PBE+D3(BJ) predicts that 2H-SnS2 (under 1.5 GPa) has a bulk modulus of 49 GPa. In experiments on SnS2 (P-3m1) at ambient pressure, the bulk modulus is 27.9 GPa.
DFT-PBEsol predicts that Ba2NH (space group #166) has a computed smallest direct gap of 1.274 eV.
DFT-PBE gives TaNb2C3 (space group #164) a density of states within about 0.2 eV of the Fermi level of 0.333 states/eV per atom.
PET-OMAD-S (machine-learned potential) gives Nb (under 2 GPa) a volume of 17.3 Å³ per atom. In the lab, Nb (Im-3m) at ambient pressure shows a volume of 17.98 Å³/atom (diffraction).
PBEsol+SOC gives AuAg2Sn (space group #164) a density of states within about 0.2 eV of the Fermi level of 0.304 states/eV per atom and a mean Fermi velocity of 10.97 10⁵ m/s.
PET-OMAD-S (machine-learned potential) gives rock-salt VC (space group Fm-3m) (remark: without LO-TO splitting) a highest zone-center phonon of 570 cm⁻¹.
DFT-PBEsol gives ZrW3N4 (space group #221) a lowest optical phonon at the zone centre (negative if imaginary) of -336.9 cm⁻¹.
DFT-PBEsol gives wurtzite MgTe (space group #186) an elastic constant C33 of 56.20 GPa, an elastic constant C44 of 9.84 GPa, a Poisson's ratio (Hill average) of 0.362, a longitudinal speed of sound in a polycrystal of 3.688 km/s, a transverse speed of sound in a polycrystal of 1.717 km/s and an elastic Debye temperature of 178.7 K.
HSE06+D3(BJ) gives Li8Se3O (space group #221) a computed band gap of 3.42 eV.
DFT (r2SCAN) gives RbN3 (space group #123) (+3% (100) biaxial strain) a volume of 20.3 Å³ per atom.
hybrid DFT (HSE06) predicts that rock-salt CsH (space group Fm-3m) has a computed smallest direct gap of 2.800 eV. When it is measured, the band gap is 4.4 eV (at zero pressure).
GFN1-xTB (tight binding) gives zinc-blende SnGe a volume of 28.3 Å³ per atom.
DFT (r2SCAN) predicts that Ti2MoRu (space group P4/mmm) has a resistivity times mean free path, ρλ (mean over directions) of 6.943 10⁻¹⁶ Ω m², a resistivity times mean free path, ρλ (in the basal plane) of 6.334 10⁻¹⁶ Ω m², a resistivity times mean free path, ρλ (along c) of 8.594 10⁻¹⁶ Ω m², a Poisson's ratio (Hill average) of 0.327, a longitudinal speed of sound in a polycrystal of 6.198 km/s and a transverse speed of sound in a polycrystal of 3.145 km/s.
DFT-PBEsol gives Li2O (space group Fm-3m) a bulk modulus of 83 GPa. Experiment gives Li2O (Fm-3m) a bulk modulus of 89 GPa (room temperature or extrapolated to static limit).
DFT (r2SCAN) predicts that beta-LiAl (space group #227) (+3% [111] uniaxial strain, lateral dimensions fixed) has a resistivity from phonons at 300 K (in the basal plane) of 36.27 μΩ cm, a resistivity from phonons at 300 K (along c) of 28.04 μΩ cm, an electron-phonon coupling constant λ of 0.235 and an electrons' mean free path at 300 K of 16.75 nm. In the lab, unstrained LiAl (Fd-3m) shows a resistivity of 21 μΩ cm (295 K). In the lab, unstrained LiAl (NaTl type, Fd-3m) shows a resistivity of 10 μΩ cm (approximate value).
PET-OMAD-S (machine-learned potential) gives O3-NaRhO2 (space group #166) a volume of 10.7 Å³ per atom. Experimentally, it has a volume of 10.75 Å³/atom (diffraction).
WC gives HfNbN (space group #129) (with the lattice vectors of TaNbN) a density of states within about 0.2 eV of the Fermi level of 0.602 states/eV per atom.
DFT (r2SCAN) predicts that HfTi3N4 (space group #187) has a formation energy of -1.80 eV per atom.
DFT-PBEsol gives Ti3Sb (space group Pm-3n) a density of 6.448 g/cm³, a mean distance to the nearest neighbour of 2.652 Å, a lattice constant a of 5.151 Å and a mean distance from the Ti site to its 14 nearest neighbours of 2.993 Å. In experiments on it, a = 5.217 Å (A15).
DFT (LDA) predicts that rock-salt MgS (space group Fm-3m) has a bulk modulus of 83 GPa. Experimentally, it has a bulk modulus of 78.9 GPa (powder, high-pressure equation of state).
GW (G₀W₀@PBE) predicts that ScGaAl2N4 (space group #111) (+3.6% (001) biaxial strain) has a computed smallest direct gap of 4.258 eV.
PBE0 predicts that ScGaN2 (space group #156) has a computed band gap of 4.19 eV.
DFT-PBEsol gives WVC2 (space group #187) a phonon-limited resistivity at 300 K of 12.5 μΩ cm.
DFT (r2SCAN) predicts that AlC2 (space group #191) (with the lattice vectors of AlB2) has a resistivity times mean free path, ρλ (in the basal plane) of 3.239 10⁻¹⁶ Ω m² and a resistivity times mean free path, ρλ (along c) of 7.519 10⁻¹⁶ Ω m².